At the r2SCAN+SOC level, W2Mo5 (space group I4/mmm, No. 139) shows a DOS near EF (about ±0.2 eV) of 0.518 states/eV per atom. According to MACE-MPA-0 (machine-learned potential), Mn2AuSnS4 (space group I-42m, No. 121) has a volume per atom of 23.1 Å3/atom. At the r2SCAN meta-GGA level, ordered Ta1.5Nb0.5W (space group Cmmm, No. 65) (remark: doubtful: it includes the strain energy of another functional's geometry) shows a formation energy per atom of -0.05 eV per atom. According to rVV10, Si20H46N2O2Zn2 (space group P-1, No. 2) has a hole conductivity effective mass (directional harmonic mean) of 1.578 m_e, a Voigt–Reuss–Hill shear modulus of 3.89 GPa, an aggregate Young's modulus Y (VRH) of 9.89 GPa and an isotropic Poisson ratio (VRH) of 0.273. According to r2SCAN meta-GGA, RhPd4Zn5 (space group P4/mmm, No. 123) has a unit-cell edge length a of 3.053 Å, a cell length c of 14.84 Å, a D_calc of 10.27 g/cm3, a mean distance to the closest neighbouring atom of 2.606 Å, a minimum first-shell coordination distance d_min of Rh of 2.584 Å and a maximum first-shell bond length around rhodium of 2.584 Å. At the DFT (PBEsol) level, Hf3FeNi2 (space group P4/mmm, No. 123) shows a formation energy per atom of -0.41 eV per atom. According to optPBE-vdW, Au2InBS4 (space group I-4) has a DOS near EF (about ±0.2 eV) of 0.094 states/eV per atom. At the r2SCAN+SOC level, TaMnPd6 (space group P4/mmm, No. 123) shows a DOS near EF (about ±0.2 eV) of 0.295 states/eV per atom, a highest spin magnetic moment among all atomic sites of 4.200 μB and a magnitude of the largest atomic orbital magnetic moment of 0.010 μB. At the r2SCAN+D4 level, C12H16Cl2AuN4O2 (space group P-1, No. 2) (P = 4 GPa) (remark: doubtful: the average over energy may be far from the value at the Fermi level itself, and can even change the other way) shows a DOS near EF (about ±0.4 eV) of 0.072 states/eV per atom. According to DFT (PBEsol), Lu2MoO6 (space group I-42m, No. 121) has a formation energy per atom of -2.94 eV per atom. At the DFT (PBEsol) level, In2Pt (space group I4/mcm, No. 140) shows a theoretical electronic band gap of 0.00 eV. At the r2SCAN meta-GGA level, ε-cobalt metal (space group P4_132, No. 213) (-4.5% isotropic strain within the (110) plane) shows a magnetic moment of 1.79 μB per atom. In experiments on unstrained Co (P63/mmc), the saturation moment per atom is 1.72 μB (single crystal, Magnetization curves down to 2.4 K). According to HSE06 hybrid DFT, ScPd2Sb (space group Fm-3m, No. 225) has a volume per atom of 17.6 Å3/atom. According to DFT-LDA, CsSnBiBr6 (space group P-31c, No. 163) (remark: doubtful: it includes the strain energy of another functional's geometry) has a total energy with respect to the P312-ordered phase of -0.054 meV atom⁻¹. At the HSE06+D3(BJ) level, C8H4Cl2N2 (space group C2/c, No. 15) (P = 1 GPa) shows a theoretical electronic band gap of 3.26 eV. At the HSE12s level, zirconium triselenide (space group P2_1/m, No. 11) (+1.6% uniaxial deformation along [001]) shows a theoretical electronic band gap of 1.16 eV. As measured, unstrained ZrSe3 (ZrSe3 type, P21/m) has an optical gap of 1.25 eV. According to r2SCAN meta-GGA, Pt2NiAg3 (space group C2/m, No. 12) has a bulk modulus B of 170 GPa. According to Stillinger-Weber (force field), ordered Cd0.25Hg0.75S0.5Te0.25Se0.25 (space group Imm2, No. 44) (Imm2 site ordering, fraction of unlike pairs = 50%) has a volume per atom of 27.8 Å3/atom. At the HSE06 hybrid DFT level, Ca3Sn2O7 (space group I4/mmm, No. 139) shows an effective mass of electrons of 0.34 m_e. According to HSE06+D3, C2H4N2Se2 (space group P2_1/c, No. 14) has a theoretical smallest valence-to-conduction band gap at the same k-point of 2.739 eV and a hole conductivity effective mass (directional harmonic mean) of 1.273 m_e. At the evGW0@r2SCAN level, CsAgCdSe2 (space group I-4m2, No. 119) (in the unit cell of CsAgCdTe2) shows a theoretical smallest valence-to-conduction band gap at the same k-point of 1.828 eV and a median of the energy distribution of optical transitions of 6.119 eV. According to r2SCAN meta-GGA, ScSeO (space group P-1, No. 2) (remark: doubtful: the k-mesh, or the interpolation on it, may be too coarse) has a bulk modulus B of 37 GPa. According to DFT (PBEsol), TlMgSbBr6 (space group P312, No. 149) has a D_calc of 4.515 g/cm3, a mean distance to the closest neighbouring atom of 2.752 Å, a unit-cell edge length a of 7.042 Å, a cell length c of 7.108 Å and an average Mg-site bond length (6 nearest neighbors) of 2.672 Å. According to SevenNet-0 (machine-learned potential), zirconium orthogermanate (space group Pmmm, No. 47) has a volume per atom of 11.7 Å3/atom. When ZrGeO4 (I41/a) is measured, the volume is 10.41 Å³/atom (diffraction). According to SevenNet-0 (machine-learned potential), FePt3Ni2 (space group Cmmm, No. 65) has a formation energy per atom of -0.14 eV per atom. At the DFT (PBEsol) level, CoNi4Cu4In3 (space group P3m1, No. 156) (P = 3 GPa) shows a magnetic moment of 0.17 μB per atom. According to DFT (PBEsol), Ta5C3P2 (space group R-3m, No. 166) (+1.5% uniaxial deformation along [0001]) has a volume per atom of 12.7 Å3/atom. According to WC, Na2LiSbTe4 (space group I-4) (remark: doubtful: it includes the strain energy of another functional's geometry) has a formation energy per atom of -0.46 eV per atom. According to RPA@PBEsol, Hf2GaN (space group R3m, No. 160) (remark: doubtful: it includes the strain energy of another functional's geometry) has a formation energy per atom of -1.08 eV per atom. According to WC, PbMnWO6 (space group P312, No. 149) (in the unit cell of BaMnWO6) has a magnetic moment of 0.33 μB per atom. According to DFT (PBEsol), U2RuGa8 (space group P4/mmm, No. 123) (remark: not the ground state; doubtful) has a highest spin magnetic moment among all atomic sites of 1.533 μB. According to HSE06 hybrid DFT, rubidium germanium trichloride (space group Pmn2_1, No. 31) has a formation energy per atom of -1.29 eV per atom.